Q: What does r2SCAN give for HgFeS2 in I-42d?
A: The formation enthalpy is -0.35 eV atom⁻¹.

Q: What does PBEsol+U+V give for F6 Fe1 K1 Ni1 in Pmmm (element: Fe)?
A: The mean linear-response U is 5.54 eV, the metal–ligand Hubbard ⟨V⟩ (LR) is 1.36 eV and the d-orbital contribution to the valence band maximum from PBEsol+U+V is 11 %.

Task: estimate the r2SCAN+U result for O4 Ti1 V2 in Imma.
Answer: formation enthalpy -2.62 eV atom⁻¹

Task: estimate the r2SCAN+rVV10 result for ordered Cs0.75Rb0.25Br in Im-3m.
Answer: formation enthalpy -2.03 eV atom⁻¹

Q: What does vdW-DF3-opt2 give for Cu1 S3 Sc1 Sr1 in Cmcm?
A: The formation enthalpy is -1.75 eV atom⁻¹.

Q: What does PBEsol+DMFT at 600 K, paramagnetic give for Fe1 I1 Lu1 in P-3m1 (double counting: following, kelvin: 600)?
A: The paramagnetic DMFT band gap is 0.0 eV, the effective mass enhancement from dynamical mean-field theory is 1.8, the Sommerfeld coefficient γ per formula unit from DMFT is 12.4 mJ/(mol K²), the largest long-lived local moment along one axis in paramagnetic DMFT is 0.6 μB and the largest equal-time local moment ⟨m_z²⟩^(1/2) from dynamical mean-field theory (DMFT) is 1.86 μB.

Task: estimate the r2SCAN+U result for Cl4 Mg1 Mn1 in P2_12_12.
Answer: formation enthalpy -1.87 eV atom⁻¹

Q: What does PBE give for tetragonal YOCl?
A: The net magnetization is 0.00 μ_B/atom.

Q: What does r2SCAN+rVV10 give for I3 Os1 Pr3 in P2_1/m?
A: The formation enthalpy is -1.10 eV atom⁻¹.

Q: What does r2SCAN give for Al1 Cd1 Zn6 in P-6m2?
A: The compression modulus is 78 GPa.

Task: estimate the HSE06 result for BaZr2O5 in C2/m.
Answer: calculated minimum vertical gap between the valence and conduction bands 5.00 eV

Task: estimate the r2SCAN result for Ge1 U2 in Pnma.
Answer: volume per atom 22.1 Å³/atom

Q: What does r2SCAN give for ZnCo(SeO3)2 in C2?
A: The net magnetization is 0.00 μ_B/atom.

Q: What does r2SCAN give for Hf2 Pd1 Sb3 in P-4m2?
A: The net magnetization is 0.00 μ_B/atom.

Task: estimate the r2SCAN result for Hg2 O4 Sr1 Zn1 in I4/mcm.
Answer: formation enthalpy -1.38 eV atom⁻¹

Q: What does r2SCAN give for Be1 Ce1 Ir1 in P4/nmm (remark: the magnetic order is undecided)?
A: The net magnetization is 0.00 μ_B/atom.

Q: What does r2SCAN+U give for FeF4 in P42/mnm?
A: The net magnetization is 0.00 μ_B/atom.

Q: What does r2SCAN give for Chevrel phase InMo6S8?
A: The volume per atom is 18.6 Å³/atom.

Task: estimate the r2SCAN+rVV10 result for Au1 Cs2 F6 K1 in P4/m.
Answer: crystal density 5.16 g/cc, energy above the convex hull of competing phases 11 meV atom⁻¹ and cohesion energy 3.52 eV atom⁻¹

Q: What does r2SCAN give for Cu1 Ge1 Mn1 in F-43m?
A: The largest site-resolved magnetic moment is 3.91 μB, the saturation magnetization is 0.95 T, the abs((N_↑ − N_↓)/(N_↑ + N_↓)) at EF is 96 % and the FM stabilisation energy against the most favourable competing order is 117.8 meV per magnetic atom.

Task: estimate the r2SCAN+rVV10 result for B1 F7 Sn2 in C2/m.
Answer: volume per atom 14.9 Å³/atom
Experiment gives B1 F7 Sn2 (P21/c) a volume of 16.80 Å³/atom (diffraction).

Q: What does r2SCAN give for Al1 Ca1 H5 in C2/c?
A: The crystal density is 1.70 g/cc, the energy above the convex hull of competing phases is 60 meV atom⁻¹ and the cohesion energy is 2.79 eV atom⁻¹.

Q: What does HSE06 give for Cr1 O3 V1 in R3c?
A: The Eg (HSE06) is 2.17 eV.

Task: estimate the r2SCAN result for Bi1 Se2 Tl1 in R-3m.
Answer: volume per atom 30.2 Å³/atom

Task: estimate the PBEsol result for Ag1 Cs2 I7 in I4/mmm.
Answer: formation enthalpy -0.66 eV atom⁻¹

Task: estimate the HSE06 result for B1 F3 O3 Sc2 in R32.
Answer: formation enthalpy -3.61 eV atom⁻¹

Task: estimate the r2SCAN result for C1 Cr3 P1 in Cmcm (NSP calculation).
Answer: formation enthalpy -0.09 eV atom⁻¹

Task: estimate the PBE result for Fe2CoB in Pna21.
Answer: net magnetization 1.37 μ_B/atom

Task: estimate the r2SCAN+rVV10 result for Na1 Rb1 Te4 Tl2 in I422.
Answer: volume per atom 34.2 Å³/atom

Q: What does PBE give for Si2 Tc2 Th1 in I4/mmm?
A: The crystal density is 8.99 g/cc, the energy above the convex hull of competing phases is 7 meV atom⁻¹, the cohesion energy is 6.50 eV atom⁻¹ and the DOS at the Fermi level is 1.01 per eV per atom.

Task: estimate the r2SCAN result for Al7 Ni1 Ti1 V1 in I4/mmm.
Answer: net magnetization 0.01 μ_B/atom

Task: estimate the PBEsol result for tetragonal spinel Cu2GeO4.
Answer: formation enthalpy -1.00 eV atom⁻¹